Computed values

## tetragonal Hf4NiSi(101) surface (P4/mcc, tetragonal), film thickness 4.0 Å
HSE06 results
remark: doubtful: it includes the strain energy of another functional's geometry
E_surf: 2.03 J/m²

## tetragonal Bi2InTi5 (I4/mcm, tetragonal)
PBEsol results
C33: 192.7 GPa
C44: 38.87 GPa
Hill-averaged Poisson ratio: 0.295
longitudinal sound velocity v_l (polycrystalline): 4.679 km s⁻¹
isotropic aggregate V_S: 2.523 km s⁻¹
Debye temperature from elastic constants: 314.4 K

## rhombohedral CHf2(11-20) surface (R-3m, rhombohedral), film thickness 4.9 Å
mBEEF results
work function Φ: 3.34 eV

## trigonal Ge3SeTe2(11-20) surface (P3m1, trigonal), film thickness 8.2 Å
r2SCAN results
theoretical energy gap: 0.94 eV

## tetragonal BaLa2O5Pd (P4/mbm, tetragonal), substitutional indium on the palladium site, 1 out of 4
PBEsol+U results
total spin moment per cell: 1 Bohr magnetons
highest spin magnetic moment among all atomic sites: 0.595 Bohr magnetons

## tetragonal Au2BaInSn (P4/nmm, tetragonal)
PBEsol results
E_f: -0.59 eV atom⁻¹

## SrCaNi3 (P3m1)
PBEsol results
bulk modulus K: 42 GPa

## Ca2MgZnBi4 (C2)
r2SCAN+SOC results
remark: doubtful
density of electronic states g(E) within roughly 0.4 eV on either side of the Fermi level: 0.179 states/eV per atom

## Ba2Ca3Ag2 (C2/m), (110) surface, 8.4 Å film
MS0 results
density of electronic states g(E) within roughly 0.2 eV on either side of the Fermi level: 0.959 states/eV per atom

## tetragonal perovskite F3KMn (I4/mcm, tetragonal)
r2SCAN results
highest spin magnetic moment among all atomic sites: 4.382 Bohr magnetons
expt.: F3KMn (Pnma): ordered moment 4.8 μB (for Mn, give or take 0.2, at 10 K, by neutron diffraction, on a powder)

## orthorhombic As3BiNa4Rb8 (Imm2, orthorhombic)
r2SCAN results
shear modulus (VRH average): 8.57 GPa
modulus of elasticity (Hill average): 21.43 GPa
ω_max(Γ) of the simulation cell: 159.1 cm-1
alloy formation enthalpy from the P63/mmc parent compounds Rb2NaBi and Rb2NaAs: 7.679 meV per atom
Hill-averaged Poisson ratio: 0.251
longitudinal sound velocity v_l (polycrystalline): 2.786 km s⁻¹

## PdPtTe4, (110) surface slab, approximately 12 Å thick, indexed in the unit cell of the ordered structure
HSEsol results
theoretical energy gap: 0.00 eV

## monoclinic AsHgSbSn3 (P21/m, monoclinic)
r2SCAN+D3(BJ)-ATM results
cell volume per atom: 26.5 Å^3/atom

## orthorhombic Au2CuPd5 (Pbam, orthorhombic), neutral palladium vacancy defect (site 3 of 3), supercell of 32 atoms
HISS results
density of electronic states g(E) within roughly 0.4 eV on either side of the Fermi level: 0.474 states/eV per atom

## monoclinic S4SnV(001) surface (P21/c, monoclinic), film thickness 12.4 Å
r2SCAN results
density of electronic states g(E) within roughly 0.2 eV on either side of the Fermi level: 0.288 states/eV per atom
spin polarization near E_F: 35.16 %
highest spin magnetic moment among all atomic sites: 1.997 Bohr magnetons

## Cs2PbCl6 (P-3)
revM11 results
theoretical energy of the lowest unoccupied state relative to the highest occupied state: 7.484 eV